crystal, space group, case, method, remark, result, expt.
TaCu, P4/mmm, -, OFR2, -, average volume per atom 14.6 Å3/atom, -
Ge5SSe3Te, R3m, -0.5% biaxial strain in the (0001) plane, r2SCAN, -, length of lattice vector a 3.926 angstrom; unit-cell parameter c 53.95 angstrom; calculated density 5.254 g cm⁻³; mean nearest-neighbour distance 2.635 angstrom; shortest Te nearest-neighbour distance 2.751 angstrom; d_max from Te to its first coordination shell 3.278 angstrom, -
monoclinic SrLaO4, Cm, -, HSE06, without LO-TO splitting, highest-frequency Γ mode without LO–TO splitting 1201 cm-1, -
Fe2O3, R-3c, -, BEEF-vdW, -, electronic DOS in a window of about ±0.4 eV centered on the Fermi energy 0.756 states/eV per atom; spin polarization around the Fermi energy -82.85 %; maximum atom-resolved spin moment 0.948 μ_B, "ordered moment = 5 μB (α, corundum, for Fe)"
monoclinic TaV2N, C2/m, -, HSE06, -, average volume per atom 12.2 Å3/atom, -
LiTiRhSi, F-43m, -, r2SCAN, -, electron effective mass 0.72 m₀, -
monoclinic K2SiGeH6, Pm, -, SCAN+rVV10, -, direction-averaged hole mass mh (harmonic mean) 1.336 m₀, -
B2 barium monotelluride, -, pressure: 1.5 GPa, r2SCANh, -, calculated Eg^dir 1.898 eV, -
hexagonal Mo6RuAlC4, P-6m2, -, rev-vdW-DF2, -, electronic DOS in a window of about ±0.4 eV centered on the Fermi energy 0.671 states/eV per atom, -
Ca3AlGa2Si2NbO14, C2, +0.5% uniaxial strain along [100], r2SCAN, without LO-TO splitting, highest-frequency Γ mode without LO–TO splitting 998 cm-1, -
monoclinic Sr4As2ClBr, P2/m, biaxially strained by +1% in the (100) plane, EV93, -, average electronic part of the relative permittivity 5.098; long-wavelength refractive index n∞ averaged over polarisation directions 2.258, -
monoclinic magnesium metagermanate, P21/m, biaxially strained by +3.6% in the (001) plane, mBJ, -, calculated E_gap 5.25 eV, "unstrained MgGeO3 (Pbca): optical gap = 5.68 eV (polycrystal, 295 K, diffuse reflectance)"
YAl2GaN4, Pmm2, -, PBEsol, -, average volume per atom 12.3 Å3/atom, -
triclinic CF5NS2, P-1, -, PBE0, -, calculated E_gap 5.23 eV, -
Ca2Pb3O8, C2/m, at 5 GPa, vdW-DF-cx, -, calculated E_gap 1.36 eV, -
monoclinic Sn2Ge3Si3, Pm, -, HSE12s+SOC, -, average volume per atom 24.3 Å3/atom, -
hexagonal TiZrWN3, P-6, -, r2SCAN, -, average volume per atom 10.6 Å3/atom, -
hexagonal Ti3C2Ga, P63/mmc, -, r2SCAN, -, ρph(300 K) in the ab plane 13.53 uOhm cm; c-axis ρe-ph at 300 K 73.96 uOhm cm; electron-phonon coupling strength λ 0.227; mean free path le of conduction electrons at 300 K 10.40 nm, -
cubic cadmium peroxide, Pa-3, biaxially strained by -3.6% in the (110) plane, r2SCAN+D3(BJ), without LO-TO splitting, highest-frequency Γ mode without LO–TO splitting 897 cm-1, -
tetragonal Ti2WIn, P4/mmm, -, HSE06, -, lowest optical-branch frequency at the BZ center (negative for an imaginary mode) 121.4 cm-1, -
triclinic CaMg3Ta2N6, P1, -, PET-OMat-S (machine-learned potential), without LO-TO splitting, highest-frequency Γ mode without LO–TO splitting 856 cm-1, -
HfSnSe2Te2, C2/m, -1% biaxial strain in the (100) plane, rVV10, -, lowest optical-branch frequency at the BZ center (negative for an imaginary mode) 23.66 cm-1, -
cubic RuRhP, F-43m, -, SevenNet-l3i5 (machine-learned potential), -, ΔEf -0.55 eV/atom, -
monoclinic PtAu5, C2/m, pressure: 4 GPa, HSE12, -, electronic DOS in a window of about ±0.2 eV centered on the Fermi energy 0.232 states/eV per atom, -